Task: estimate the DFT (r2SCAN) result for C2CsKPt (P3m1, no. 156).
Answer: atomic volume 26.9 Å3/atom

Q: What does vdW-DF-cx give for AcAgOSe (P4/nmm)?
A: The atomic volume is 20.5 Å3/atom.

Q: What does DFT (PBEsol) give for KRb3Sr4Bi4 (I4mm) (+3.6% biaxial strain in the (001) plane)?
A: The atomic volume is 47.6 Å3/atom.

Q: What does DFT (PBEsol) give for ZnIn2HfO6 (R3)?
A: The atomic volume is 12.1 Å3/atom.

Q: What does DFT (r2SCAN) give for Heusler Cu2InY (Fm-3m, no. 225)?
A: The atomic volume is 17.9 Å3/atom.
In the lab, Cu2InY (Fm-3m) shows a volume of 17.98 Å³/atom (diffraction).

Q: What does rVV10 give for Hf2PSe2 (R-3m, no. 166)?
A: The atomic volume is 22.5 Å3/atom.

Q: What does DFT (r2SCAN) give for ordered In0.5Al0.5P (Pmm2, no. 25)?
A: The atomic volume is 22.9 Å3/atom.

Q: What does DFT (PBEsol) give for ScHfB4 (Immm)?
A: The atomic volume is 9.8 Å3/atom.

Q: What does BLYP give for Ir4P4Te3S (R3)?
A: The atomic volume is 19.3 Å3/atom.

Q: What does hybrid DFT (HSE06) give for CaNNi (P42/mmc, no. 131)?
A: The atomic volume is 14.6 Å3/atom.
As measured, it has a volume of 14.98 Å³/atom (diffraction).

Q: What does DFT (r2SCAN) give for TiNb2 (Cmmm)?
A: The atomic volume is 17.7 Å3/atom.

Q: What does PET-OMat-S (machine-learned potential) give for Ba2Mg2OP2 (P63/mmc, no. 194)?
A: The atomic volume is 24.3 Å3/atom.

Task: estimate the DFT (PBEsol) result for ordered Mg0.25Cd0.75S (R3m, no. 160).
Answer: atomic volume 24.2 Å3/atom

Q: What does DFT (PBEsol) give for Si2Ta (Fddd, no. 70)?
A: The atomic volume is 14.4 Å3/atom.
Measurements on Si2Ta (P6422) find a volume of 14.47 Å³/atom (diffraction).

Q: What does DFT (r2SCAN) give for Na2TaBiO6 (R3) (at 4 GPa)?
A: The atomic volume is 12.1 Å3/atom.

Task: estimate the DFT (r2SCAN) result for Y2RhCdAl4 (Amm2).
Answer: atomic volume 19.5 Å3/atom